Simulation summary

Rb$_{2}$SnTeO$_{6}$ in R3, no. 146, cell parameters taken from K$_{2}$SnTeO$_{6}$ / r2SCAN (remark: without LO-TO splitting) / top optical phonon: 702 cm⁻¹
Pb$_{4}$MgS$_{5}$ in R$\bar{3}$m, no. 166 / HSE06 (remark: without LO-TO splitting) / top optical phonon: 287 cm⁻¹
CuAlSe2 in P3m1 / rev-vdW-DF2 (remark: without LO-TO splitting) / top optical phonon: 403 cm⁻¹
Sr2Rh3Al in R-3m / PET-OMat-S (machine-learned potential) (remark: without LO-TO splitting) / top optical phonon: 256 cm⁻¹
CdBeSSe in P3m1, no. 156 / PET-OMat-S (machine-learned potential) (remark: without LO-TO splitting) / top optical phonon: 592 cm⁻¹
Mg$_{3}$Y$_{3}$CuSi$_{2}$ in P$\bar{6}$2m, no. 189 / PBEsol (remark: without LO-TO splitting) / top optical phonon: 303 cm⁻¹
InAl$_{3}$P$_{4}$ in Pmm2, no. 25 / HISS (remark: without LO-TO splitting) / top optical phonon: 459 cm⁻¹
Zr$_{2}$SnN in P6$_{3}$/mmc, no. 194 / MACE-MPA-0 (machine-learned potential) (remark: without LO-TO splitting) / top optical phonon: 444 cm⁻¹
Hf$_{2}$PtS$_{4}$Se$_{2}$ in P3m1, no. 156 / r²SCAN+D3(BJ) (remark: without LO-TO splitting) / top optical phonon: 329 cm⁻¹
rhombohedral Hg₄SSeTe₂ in R3m, with the lattice vectors of Cd₄SSeTe₂ / PBEsol (remark: without LO-TO splitting) / top optical phonon: 241 cm⁻¹
α-V2O5 in Pmmn, +2.25% shear strain between [010] and [100] / r²SCAN+D3(BJ)-ATM (remark: without LO-TO splitting) / top optical phonon: 1048 cm⁻¹ [experiment: unstrained V2O5 (layered V2O5 (PDF 41-1426), Pmmn): highest zone-centre phonon 996 cm⁻¹ (powder, operando Raman spectroscopy)]
AgGaSe$_{2}$O$_{8}$ in C2/m, no. 12, -3% equibiaxial strain in (001) / r²SCAN+D3(BJ)-ATM (remark: without LO-TO splitting) / top optical phonon: 970 cm⁻¹
Ag$_{4}$SnBi in P4/mmm, no. 123 / HSE06 (remark: without LO-TO splitting) / top optical phonon: 122 cm⁻¹
GaAl$_{4}$P$_{2}$As$_{3}$ in I$\bar{4}$m2, no. 119, uniaxially strained by +1.5% along [110] / r2SCAN (remark: without LO-TO splitting) / top optical phonon: 436 cm⁻¹
ErZrTi$_{2}$P$_{2}$ in I4mm, no. 107 / PET-OMat-S (machine-learned potential) (remark: without LO-TO splitting) / top optical phonon: 328 cm⁻¹
Ti3Zn2Ga in P4/mmm, -0.75% biaxial strain in the (001) plane / HISS (remark: without LO-TO splitting) / top optical phonon: 260 cm⁻¹